PET-OMAD-S (machine-learned potential) run on GaAl2InP2Sb2 [Pm] finished: mean atomic volume = 25.6 A^3/atom
DFT (r2SCAN) run on Ag2ZnSiSTe3 [Cm] finished: mean atomic volume = 27.4 A^3/atom
r²SCAN+rVV10 run on PdTa [P4/mmm] finished: mean atomic volume = 15.9 A^3/atom
DFT (PBEsol) run on Pd2Ta [Cmcm], +0.8% (001) biaxial strain finished: mean atomic volume = 15.6 A^3/atom; vs expt.: unstrained Pd2Ta (Immm): volume = 15.36 Å³/atom (diffraction)
DFT-LDA run on V2Ta4C3 [P3m1] finished: mean atomic volume = 12.4 A^3/atom
DFT (r2SCAN) run on Cd2Zn5Se7 [R3m] finished: mean atomic volume = 24.4 A^3/atom
GFN1-xTB (tight binding) run on CuRu7 [Cmm2] finished: mean atomic volume = 14.1 A^3/atom
DFT (PBEsol) run on Fe8B3C [P422] finished: mean atomic volume = 8.5 A^3/atom
DFT (r2SCAN) run on VP (vanadium phosphide) [P-6m2] finished: mean atomic volume = 13.2 A^3/atom; vs expt.: VP (P63/mmc): volume = 13.62 Å³/atom (diffraction)
PET-OMAD-S (machine-learned potential) run on InGa3P2As2 [P3m1], at 2 GPa finished: mean atomic volume = 22.1 A^3/atom
MACE-MPA-0 (machine-learned potential) run on SnCa4Te5 [I4/mmm] finished: mean atomic volume = 32.9 A^3/atom
rVV10 run on NbZrHfTe6 [P3m1], +0.8% (0001) biaxial strain finished: mean atomic volume = 30.3 A^3/atom
MACE-MPA-0 (machine-learned potential) run on BiGa2SbO8 [Immm] finished: mean atomic volume = 11.8 A^3/atom
rVV10+U run on BiY2Te [R-3m] finished: mean atomic volume = 31.3 A^3/atom
N12-SX run on filled β-cristobalite-type CsTaN2 [Fd-3m] finished: mean atomic volume = 22.2 A^3/atom
r²SCAN+D4+SOC run on Hg5Cu [P4/mmm] finished: mean atomic volume = 21.3 A^3/atom
MACE-MPA-0 (machine-learned potential) run on Mo8Ta [I4/mmm] finished: mean atomic volume = 16.0 A^3/atom
rVV10 run on Se2Br [C2/m] finished: mean atomic volume = 28.2 A^3/atom
DFT (r2SCAN) run on ZrGe2O6 [P-31m] finished: mean atomic volume = 10.5 A^3/atom
PET-OMat-S (machine-learned potential) run on SnInSb2 [R-3m] finished: mean atomic volume = 29.1 A^3/atom
DFT (r2SCAN) run on B3 zinc oxide finished: mean atomic volume = 11.8 A^3/atom; vs expt.: ZnO (P63mc): volume = 11.90 Å³/atom (293 K, diffraction)
PET-MAD-S 1.6 (machine-learned potential) run on SnPb3S4 [R-3m], pressurized to 2 GPa finished: mean atomic volume = 25.4 A^3/atom
PET-MAD-S 1.6 (machine-learned potential) run on Y2O2Te [I4/mmm], at 2.5 GPa finished: mean atomic volume = 18.5 A^3/atom
DFT (PBEsol) run on Rh6Zr2B [Fm-3m] finished: mean atomic volume = 14.1 A^3/atom
SOGGA run on ordered Sn0.2Si0.4Ge0.4 [Cm] finished: mean atomic volume = 23.4 A^3/atom
DFT (r2SCAN) run on ordered CaS0.5Se0.5 [R-3m] finished: mean atomic volume = 24.7 A^3/atom
hybrid DFT (HSE06) run on ZnHg2SSe2 [P3m1] finished: mean atomic volume = 26.1 A^3/atom
r²SCAN+D3(BJ) run on SnSrNaK [F-43m] finished: mean atomic volume = 32.4 A^3/atom
vdW-DF2 run on InZnBa2 [P4/mmm] finished: mean atomic volume = 39.6 A^3/atom
PET-OMat-S (machine-learned potential) run on WHfO4 [Cmmm] (remark: doubtful: it relaxed to a cell whose proportions differ from the given one's by over 8%) finished: mean atomic volume = 12.6 A^3/atom
hybrid DFT (HSE06) run on ZrSi2C3 [Pmm2] finished: mean atomic volume = 12.2 A^3/atom
DFT-LDA run on Sn2O3 (tin sesquioxide) [R-3], +1.2% (0001) biaxial strain (remark: doubtful: it relaxed to a cell whose proportions differ from the given one's by over 8%) finished: mean atomic volume = 16.2 A^3/atom